| Crystal | Space group | Case | expt. | Theory | Remark | Result |
|---|---|---|---|---|---|---|
| AgBC4P4 | P-43m | - | - | TPSS | doubtful | directional harmonic mean hole mass ⟨1/m_h*⟩⁻¹ 2.439 m_0 |
| kermesite (Sb₂OS₂) | - | 2D slab, 1 layer | - | BLYP+D3 | - | directional harmonic mean hole mass ⟨1/m_h*⟩⁻¹ 2.459 m_0 |
| ordered Al₀.₂₅In₀.₇₅P₀.₂₅As₀.₂₅Sb₀.₅ | Amm2, #38 | - | - | DFT (r2SCAN) | doubtful: the gap is so narrow that the bands may be inverted | directional harmonic mean hole mass ⟨1/m_h*⟩⁻¹ 0.066 m_0 |
| Na₂ZnSnS₄ | I-42m, #121 | - | - | DFT (LDA) | doubtful | directional harmonic mean hole mass ⟨1/m_h*⟩⁻¹ 1.507 m_0 |
| Bi2SiO5 | Cmc21 | - | - | DFT-PBEsol | - | directional harmonic mean hole mass ⟨1/m_h*⟩⁻¹ 1.323 m_0; median of the optical transition energies 6.819 eV |
| Sn2OFBr | Cmme | - | - | DFT-PBEsol | - | directional harmonic mean hole mass ⟨1/m_h*⟩⁻¹ 1.347 m_0; Hill shear modulus 17.45 GPa; VRH Young's modulus 46.18 GPa; Poisson's ratio (Voigt–Reuss–Hill average) 0.323; aggregate compressional wave velocity V_P 3.354 km/s |
| ordered Cd₀.₅Hg₀.₅VO₃ | P1, #1 | - | - | rev-vdW-DF2 | doubtful | directional harmonic mean hole mass ⟨1/m_h*⟩⁻¹ 0.537 m_0 |
| ZrSnO4 | I41md | - | - | DFT-PBEsol | - | directional harmonic mean hole mass ⟨1/m_h*⟩⁻¹ 1.763 m_0; enthalpy of mixing ΔH_mix from the P42/mnm end members SnO₂ and ZrO₂ 36.59 meV/atom |
| MgAg2SiTe4 | I-42m | - | - | optB88-vdW | - | directional harmonic mean hole mass ⟨1/m_h*⟩⁻¹ 0.177 m_0 |
| LiCrSe₂ | R-3m, #166 | - | - | DFT-PBEsol | doubtful | directional harmonic mean hole mass ⟨1/m_h*⟩⁻¹ 1.605 m_0 |
| PoGa₂Se₄ | I4/m, #87 | - | - | DFT (LDA) | - | directional harmonic mean hole mass ⟨1/m_h*⟩⁻¹ 0.760 m_0 |
| ordered Bi₂Sn₀.₅Si₀.₅O₅ | Cm, #8 | - | - | DFT-PBEsol | - | directional harmonic mean hole mass ⟨1/m_h*⟩⁻¹ 1.433 m_0 |
| RbZnP | P6₃/mmc, #194 | - | - | DFT-PBEsol | - | directional harmonic mean hole mass ⟨1/m_h*⟩⁻¹ 0.179 m_0; Hill shear modulus 27.58 GPa; VRH Young's modulus 67.21 GPa; C11 111.6 GPa; C12 31.41 GPa |
| rhombohedral CrCl₃ | R-3, #148 | - | ordered moment 2.86 μB (single crystal, for Cr, 5.5 K, single-crystal neutron diffraction) | DFT (r2SCAN) | - | directional harmonic mean hole mass ⟨1/m_h*⟩⁻¹ 2.778 m_0; maximum site-projected spin moment 2.956 μB |
| Al₂Se₂S | P1, #1 | - | - | HLE16 | - | directional harmonic mean hole mass ⟨1/m_h*⟩⁻¹ 1.494 m_0 |
| WMo4S10 | Cm | sheet, 2 layers | - | optB88-vdW | - | directional harmonic mean hole mass ⟨1/m_h*⟩⁻¹ 0.991 m_0 |
| Sn₅PbO₈ | P-1, #2 | - | - | hybrid DFT (HSE06) | - | directional harmonic mean hole mass ⟨1/m_h*⟩⁻¹ 0.845 m_0 |
| CaMgNi₃O₈ | Cm, #8 | - | - | DFT-PBEsol | doubtful | directional harmonic mean hole mass ⟨1/m_h*⟩⁻¹ 6.560 m_0 |
| Li₆NCl₃ | P-3m1, #164 | - | - | DFT (LDA) | - | directional harmonic mean hole mass ⟨1/m_h*⟩⁻¹ 1.138 m_0 |
| ordered K₀.₅Rb₁.₅NaIrBr₆ | Cm, #8 | - | - | DFT (r2SCAN) | doubtful | directional harmonic mean hole mass ⟨1/m_h*⟩⁻¹ 2.597 m_0 |
| BSeS | P-1, #2 | - | - | DFT (r2SCAN) | - | directional harmonic mean hole mass ⟨1/m_h*⟩⁻¹ 0.899 m_0 |
| WTe₃O₁₂ | R-3, #148 | - | - | DFT-PBEsol | - | directional harmonic mean hole mass ⟨1/m_h*⟩⁻¹ 3.406 m_0; median of the optical transition energies 5.111 eV; enthalpy of mixing ΔH_mix from the R-3c end members TeO₃ and WO₃ 4.811 meV/atom |
| CaGaBSnO₆ | R3, #146 | - | - | hybrid DFT (HSE06) | doubtful | directional harmonic mean hole mass ⟨1/m_h*⟩⁻¹ 1.332 m_0 |
| Ba₈SbAs₃H₄ | I4mm, #107 | - | - | DFT-PBEsol | - | directional harmonic mean hole mass ⟨1/m_h*⟩⁻¹ 0.318 m_0; enthalpy of mixing ΔH_mix from the P4/nmm end members Ba₂SbH and Ba₂AsH 5.761 meV/atom |
| LaSeO₃F | P2₁/m, #11 | - | - | r2SCAN+D3(BJ)-ATM | - | directional harmonic mean hole mass ⟨1/m_h*⟩⁻¹ 1.901 m_0 |
| Pb₄SnSe₂Te₃ | Cm, #8 | - | - | r2SCAN+rVV10 | - | directional harmonic mean hole mass ⟨1/m_h*⟩⁻¹ 0.158 m_0 |
| CuAgZnBr₄ | P222, #16 | - | - | DFT-PBEsol | - | directional harmonic mean hole mass ⟨1/m_h*⟩⁻¹ 0.925 m_0; Hill shear modulus 6.94 GPa; VRH Young's modulus 18.82 GPa; maximum zone-centre vibrational frequency of the computational cell 211.4 cm^-1; enthalpy of mixing ΔH_mix from the P-42m end members Cu₂ZnBr₄ and Ag₂ZnBr₄ 3.106 meV/atom; Poisson's ratio (Voigt–Reuss–Hill average) 0.356 |
| Sb2S2Te | R3m | sheet, 2 layers | - | PBEsol+D3(BJ) | doubtful: the gap is so narrow that the bands may be inverted | directional harmonic mean hole mass ⟨1/m_h*⟩⁻¹ 0.744 m_0 |
| ordered Al₀.₅In₀.₅As₀.₂₅Sb₀.₇₅ | C2, #5 | - | - | OFR2 | - | directional harmonic mean hole mass ⟨1/m_h*⟩⁻¹ 0.122 m_0; enthalpy of mixing ΔH_mix from the I-42m end members In₄AsSb₃ and Al₄AsSb₃ 0.706 meV/atom |
| Sc₃BiSe₄S₂ | P2₁/m, #11 | - | - | DFT-PBEsol | - | directional harmonic mean hole mass ⟨1/m_h*⟩⁻¹ 0.701 m_0; enthalpy of mixing ΔH_mix from the P21/m end members Sc₃BiS₆ and Sc₃BiSe₆ 8.932 meV/atom |
| KNaMnH₆ | F-43m, #216 | - | - | DFT-PBEsol | doubtful | directional harmonic mean hole mass ⟨1/m_h*⟩⁻¹ 1.430 m_0 |
| ordered Mg₀.₅Cd₀.₅S | Cm, #8 | - | - | DFT-PBEsol | - | directional harmonic mean hole mass ⟨1/m_h*⟩⁻¹ 0.527 m_0; Hill shear modulus 17.74 GPa; VRH Young's modulus 48.43 GPa; Poisson's ratio (Voigt–Reuss–Hill average) 0.365; aggregate compressional wave velocity V_P 4.859 km/s; transverse sound velocity v_t of the polycrystalline aggregate 2.241 km/s |